Simulation summary

When Sr2PdCu (R3m, no. 160) is calculated with r2SCAN+rVV10, the cell volume per atom is 31.6 A^3/atom.
When PtSnSe4 (P2/m, no. 10) is calculated with r2SCAN+rVV10, the cell volume per atom is 23.8 A^3/atom.
When CuPS3 (R-3) is calculated with r2SCAN+rVV10, the cell volume per atom is 18.9 A^3/atom.
When a random alloy of PbxMg1−xSe (x = 0.378) (Fm-3m, no. 225) is calculated with r2SCAN+rVV10, the cell volume per atom is 23.8 A^3/atom.
We ran r2SCAN+rVV10 on RbSbS2 (P-1, no. 2) and found that its cell volume per atom is 29.3 A^3/atom. In experiments on RbSbS2 (P1), the volume is 29.52 Å³/atom (diffraction).
When Hf3TaC4 (R-3m, no. 166) is calculated with DFT-r2SCAN, the cell volume per atom is 12.1 A^3/atom.
We ran DFT-r2SCAN on UNiGa (P-62m, no. 189) and found that its cell volume per atom is 17.3 A^3/atom. Measurements on it find a volume of 17.32 Å³/atom (diffraction).
When a random alloy of Ni0.5Pd0.5Ge (Pnma) is calculated with DFT-r2SCAN, the cell volume per atom is 14.8 A^3/atom.